First-principles data

formula	space group	functional	E_f [eV per atom]	measured
MoNiIrSi2	P21/m	r2SCAN	-0.5	-
Au2Ag2Mn	C2/m, monoclinic	r2SCAN	-0.1	-
ScGaO2	R3m	r2SCAN	-2.5	-
SiB2O5	P2_12_12_1, orthorhombic	r2SCAN	-2.6	-
RbPbCl3	P4/nmm	r2SCAN+rVV10	-1.7	-
Al3Er2N5	R-3m, rhombohedral	r2SCAN	-1.4	-
Th2InLiN4	Cmmm, orthorhombic	r2SCAN	-1.1	-
Zn2AlO6As	Cmcm, orthorhombic	r2SCAN+rVV10	-2.0	-
Cu2Y2O5	Pmmn, orthorhombic	r2SCAN+U	-2.5	Cu2Y2O5 (Pna21): formation enthalpy -2210 kJ/mol (powder, 298.15 K)
Rh4TcO8	R-3m	r2SCAN	-0.8	-
Co6InN3	Pmmm	r2SCAN	0.1	-
Mo2PtCuS6	Pnma, orthorhombic	r2SCAN+rVV10	-0.7	-
CuSrC	P-1, triclinic	r2SCAN	-0.1	-
AlCuBi2S5	Pmm2, orthorhombic	r2SCAN+rVV10	-0.6	-
ZrSi6	Cmcm, orthorhombic	r2SCAN	-0.1	-
Al3Mo2Sr3	Cmcm, orthorhombic	r2SCAN	0.2	-
Ti2Fe2La3CaP2N6	P4mm, tetragonal	r2SCAN	-1.4	-
Be3B14	R3m, rhombohedral	SCAN	0.0	-
V2SrO4	I4_1/amd, tetragonal	r2SCAN+U	-2.6	-
Ta2Sc2N	R-3m, rhombohedral	r2SCAN	-0.6	-
Ru5Fe3Ba2K2As4P4	P1, triclinic	r2SCAN	-0.7	-
VAlScFeN4	Pc, monoclinic	r2SCAN	-1.1	-
FeMnMo	P4_122, tetragonal	r2SCAN	0.2	-
Pb2ZrTiO6	P4mm	r2SCAN	-2.6	-
Be4ZnMgN4	P-3m1, trigonal	r2SCAN	-1.0	-
AlV2As3	C2, monoclinic	r2SCAN+rVV10	-0.6	-
B1 chromium nitride	-	r2SCAN	-0.9	formation enthalpy -117.15 kJ/mol (single crystal, 298.15 K, equilibrium nitrogen pressures)
calcium zirconium selenide	Pnma, orthorhombic	r2SCAN	-1.8	-
Cu2MoO5	I41/a	r2SCAN+U	-1.3	-
Ba2C	C2/m, monoclinic	r2SCAN	0.5	-
Cu4RbCsF12	I-4m2, tetragonal	r2SCAN+rVV10	-2.2	-
ordered In0.2Al0.8As	P2_1, monoclinic	r2SCAN+rVV10	-0.6	-